DFT results

rev-vdW-DF2 predicts that PtHfS<sub>4</sub> (P2/m, no. 10) (remark: doubtful: the cell's symmetry or starting geometry may have kept it from a lower structure) has a calculated E<sub>g</sub>^dir of 0.897 eV. PBEsol predicts that the (11-20) surface of CdHgSe2 (P3m1) (8.7 Å film) has an electron affinity (EA) of 4.52 eV. HSE06 predicts that Fe replacing Al (Fe<sub>Al</sub>) (next to 3 As and 1 P) in Al<sub>3</sub>As<sub>2</sub>P (P3m1, no. 156) (1 in 12) has a calculated maximum gap around the Fermi energy of 1.051 eV, a calculated electronic gap between occupied and empty levels of 1.051 eV, a cell spin magnetic moment of 5 μ_B and a highest spin moment of any atom of 3.756 μ_B. LDA gives an atomically thin sheet of Ga<sub>2</sub>In<sub>4</sub>Se<sub>5</sub>S (Cm, no. 8) (2 layers) a m<sub>e</sub>* of 0.15 m₀. PBEsol gives SiGeC2 (P-4m2) a polycrystalline shear modulus in the Voigt-Reuss-Hill approximation of 167.5 GPa, a polycrystalline Young's modulus (Hill) of 394.4 GPa, a frequency of the highest optical mode at Γ in the computed cell of 790.8 cm⁻¹, a ΔE<sub>mix</sub> vs. F-43m SiC and F-43m GeC of 6.702 meV/atom, a ν<sub>VRH</sub> of 0.177 and a polycrystalline longitudinal sound velocity of 9.564 km/s. When bulk CsBr (Pm-3m) is measured, the band gap is 7.18 eV. LDA gives a B1 caesium bromide(0 0 1) slab (10.8 Å film) a calculated E<sub>g</sub>^dir of 4.514 eV. r2SCAN gives a Nb<sub>3</sub>Ta(1 1 0) slab (Fm-3m, no. 225) (11.7 Å film) (remark: doubtful: it includes the strain energy of another functional's geometry) a surface energy per unit area of 2.29 J/m². PBE predicts that a HgZn<sub>2</sub>Mg<sub>3</sub>O<sub>6</sub>(1 0 0) slab (C2, no. 5) (9.8 Å film) (remark: doubtful: it includes the strain energy of another functional's geometry) has a surface energy per unit area of 1.09 J/m². PBEsol predicts that the neutral N self-interstitial (N<sub>i</sub>) in Li<sub>2</sub>PNO<sub>2</sub> (Cmc2<sub>1</sub>, no. 36) (48-atom cell) has a cell spin magnetic moment of 1 μ_B and a highest spin moment of any atom of 0.193 μ_B. LDA (VWN) predicts that cubic zirconium(IV) carbide has a near-Fermi-level density of states (DOS, window half-width ≈ 0.4 eV) of 0.167 states/eV per atom. Experimentally, GaInO3 (P63/mmc) has a volume of 11.42 Å³/atom (diffraction). MACE-MPA-0 (machine-learned potential) gives monoclinic GaInO<sub>3</sub> a volume of 12.9 Å³ per atom. LDA gives a GaInNAs(11-20) slab (R3m, no. 160) (7.6 Å film) an IP of 5.18 eV. PBE predicts that Bi replacing Ge (Bi<sub>Ge</sub>) (6-fold site) in ZrSi2-type hafnium digermanide (25% Bi) has a near-Fermi-level density of states (DOS, window half-width ≈ 0.4 eV) of 0.487 states/eV per atom. PET-OMat-S (machine-learned potential) gives a neutral Sn vacancy defect (Vac<sub>Sn</sub>) in Si<sub>2</sub>GeSn (P3m1, no. 156) (36-atom cell, from the pure elements) an energy of formation of 1.49 eV. rev-vdW-DF2 gives NiP<sub>2</sub>SnSe<sub>6</sub> (C2, no. 5) a mean interlayer distance of 6.615 angstrom. In the lab, GaTe (P63/mmc) shows a smallest direct gap of 1.45 eV (film, optical transmission). PBE+D3(BJ) predicts that an atomically thin sheet of h-gallium monotelluride (2 layers) has a calculated band gap of 0.82 eV. MACE-MPA-0 (machine-learned potential) gives Sb replacing Mo (Sb<sub>Mo</sub>) in MoNbTi<sub>2</sub>N<sub>4</sub> (P-3m1, no. 164) (1 in 4) a ΔE<sub>sub</sub> of 4.41 eV. WC predicts that Se replacing Br (Se<sub>Br</sub>) in Na<sub>6</sub>O<sub>2</sub>BrCl (Fm-3m, no. 225) (1 in 4) has a cell spin magnetic moment of 1 μ_B and a highest spin moment of any atom of 0.205 μ_B. PBE gives a Zn<sub>2</sub>AuCo(1 1 0) slab (P4/mmm, no. 123) (6.6 Å film) a near-Fermi-level density of states (DOS, window half-width ≈ 0.2 eV) of 0.936 states/eV per atom, a spin polarization near the Fermi level of -56.82 % and a highest spin moment of any atom of 1.083 μ_B. rev-vdW-DF2 gives Te substituting for S in Pd2Se3S (P21) (1 in 4) a ΔE<sub>sub</sub> of 0.26 eV. r2SCAN+rVV10 predicts that Zn replacing Ga (Zn<sub>Ga</sub>) in Ga<sub>3</sub>Nb<sub>2</sub>Zr<sub>3</sub> (P6<sub>3</sub>/mcm, no. 193) (1 in 12) (remark: doubtful: it includes the strain energy of another functional's geometry) has a ΔE<sub>sub</sub> of 1.24 eV. PBEsol gives a carbon(1 1 0) slab (Fd-3m, no. 227) (16.4 Å film, hydrogen-capped) (remark: doubtful: it includes the strain energy of another functional's geometry) a γ (relative to bulk and molecular H<sub>2</sub>) of -0.804 J/m². PBEsol gives a thorium digermanide(1 0 0) slab (Cmmm, no. 65) (6.0 Å film) a surface energy per unit area of 1.23 J/m². revPBE+D3(BJ) gives a CaSrPCl(1 1 0) slab (P4/mmm, no. 123) (15.2 Å film) (remark: doubtful: it includes the strain energy of another functional's geometry) a surface energy per unit area of 0.55 J/m². MACE-MPA-0+D3(BJ) (machine-learned potential) gives a neutral Br vacancy defect (Vac<sub>Br</sub>) (3-fold site) in strontium dibromide (Pnma, no. 62) (24-atom cell, Br-rich) an energy of formation of 3.68 eV. r2SCAN predicts that an Al<sub>2</sub>GaP<sub>3</sub>(0 1 0) slab (Imm2, no. 44) (17.4 Å film) has an electron affinity (EA) of 4.36 eV. revPBE gives TiBiFe2O6 (R3) (remark: not the ground state; doubtful: it includes the strain energy of another functional's geometry) a ΔE<sub>f</sub> of -1.51 eV per atom. WC gives a ReTaSi<sub>4</sub>(1 0 0) slab (C2/m, no. 12) (7.9 Å film) (remark: doubtful: it includes the strain energy of another functional's geometry) a surface energy per unit area of 2.35 J/m². SCAN predicts that CdZnMg<sub>8</sub>O<sub>10</sub> (C2/m, no. 12) has a m<sub>e</sub>* of 0.35 m₀. HSE06 predicts that the (11-20) facet of Cd2AsBr (P3m1) (4.4 Å thick) has an electron affinity (EA) of 3.28 eV. PBEsol gives the (100) surface of TiCrSi2 (Imm2) (5.9 Å film) (remark: doubtful) a near-Fermi-level density of states (DOS, window half-width ≈ 0.2 eV) of 0.806 states/eV per atom. vdW-DF-cx predicts that Co replacing Cu (Co<sub>Cu</sub>) (12-fold site) in dicopper antimonide (P4/nmm, no. 129) (under -1.5% of biaxial strain in the (001) plane, 1 in 16) has a near-Fermi-level density of states (DOS, window half-width ≈ 0.4 eV) of 0.368 states/eV per atom and a spin polarization near the Fermi level of -7.12 %.